Calculated properties

With r2SCAN+D3(BJ), we obtain for C5H12Cl2N4OZn [P-1, No. 2] (remark: without LO-TO splitting) a highest-frequency Γ mode without LO–TO splitting of 3580 cm⁻¹.
With r2SCAN+SOC, we obtain for NbWMoSe6 [Cm, No. 8] a calculated bandgap of 0.00 eV.
Calculations on Ti2Ta3Si4 [P21/c, No. 14] with PET-OMat-S (machine-learned potential) (remark: without LO-TO splitting) yield a highest-frequency Γ mode without LO–TO splitting of 458 cm⁻¹.
Calculations on AgCuIn2S4 [Ama2, No. 40] with MACE-MPA-0 (machine-learned potential) yield a formation enthalpy of -0.44 eV/atom.
With HSEsol, we obtain for NaZnCoH6 [P312, No. 149] a calculated bandgap of 2.76 eV.
With PBEsol, we obtain for Ti2ZrTaW4Si4 [Amm2, No. 38] a formation enthalpy of -0.50 eV/atom.
With HSE06, we obtain for MgTe (magnesium telluride) [F-43m, No. 216] a cell length a of 6.458 Å, a density of 3.746 g/cm3, a ⟨d_NN⟩ of 2.796 Å, a minimum first-shell coordination distance d_min of Te of 2.796 Å and a distance from tellurium to the furthest atom in its first coordination sphere of 2.796 Å. Measurements on MgTe (F-43m) find a = 6.42 Å (zincblende). Measurements on MgTe (wurtzite, P63mc) find a density of 3.85 g/cm³.
With HSE06@PBE, we obtain for Ta2O5 (tantalum(V) oxide) [Pbam, No. 55] (+2% strain along [100], no Poisson relaxation) a calculated direct band gap of 4.867 eV. As measured, unstrained Ta2O5 (Amm2) has a band gap of 4.0 eV (powder, diffuse reflectance).
With MACE-MPA-0 (machine-learned potential), we obtain for Cd4SnS4Te [R3m] a lowest ω_opt(Γ) (< 0 if imaginary) of 33.35 cm⁻¹.
Calculations on SrPbCr2O8 [I-4m2, No. 119] with CAM-B3LYP+SOC yield a C33 of 177.8 GPa, a C44 of 18.68 GPa, a Poisson's ratio from the Hill-averaged bulk and shear moduli of 0.366, an aggregate compressional wave velocity V_P of 4.386 km/s, a polycrystalline shear wave velocity of 2.017 km/s and an elastic Debye temperature θ_D of 270.2 K.
With HSE06, we obtain for La4As2SbBi [P2/m, No. 10] (-2.4% [100] uniaxial strain) a D(E) averaged from about 0.2 eV below to about 0.2 eV above E_F of 0.073 states/eV per atom.
With HSE06, we obtain for Fe3Sn [P63/mmc, No. 194] (+1% (10-10) biaxial strain, out-of-plane dimension fixed) a total magnetic moment per atom of 2.18 μB per atom. Experimentally, unstrained Fe3Sn (P63/mmc) has a saturation moment per atom of 1.7 μB (single crystal, 2 K, SQUID magnetometry).